formula, space group, experiment, functional, calculated band gap [eV]
KSnSb, "P3m1, No. 156", "KSnSb (P63mc): band gap 0.54 eV (powder, diffuse reflectance)", hybrid DFT (HSE06), 0.73
La4Bi2O6(SO4)Se2, "Pc, No. 7", -, hybrid DFT (HSE06), 1.24
ferroelectric LiNbO3, R3c, band gap 4.0 eV (approximate), hybrid DFT (HSE06), 4.95
Cs2GeSbAs, Pbam, -, hybrid DFT (HSE06), 1.14
YSeI, Pmmn, -, DD-r²SCANH with spin-orbit coupling, 3.41
PdCl3, "Immm, No. 71", -, hybrid DFT (HSE06), 0.24
Rb4(N3)3I, "P4/mbm, No. 127", -, hybrid DFT (HSE06), 5.33
Zr2Ga, P63/mmc, "Zr2Ga (C16, I4/mcm): band gap 0 eV (a metal, no gap)", DFT (r2SCAN), 0.00
Lu2CI2, "R-3m, No. 166", -, hybrid DFT (HSE06), 1.08
CuSe2Cl, "P21/c, No. 14", band gap 1.45 eV, hybrid DFT (HSE06), 1.55
K2PdS2, "Immm, No. 71", -, hybrid DFT (HSE06), 2.24
matlockite-type BaBrF, P4/nmm, band gap 8.3 eV (excitation spectrum threshold), hybrid DFT (HSE06), 6.09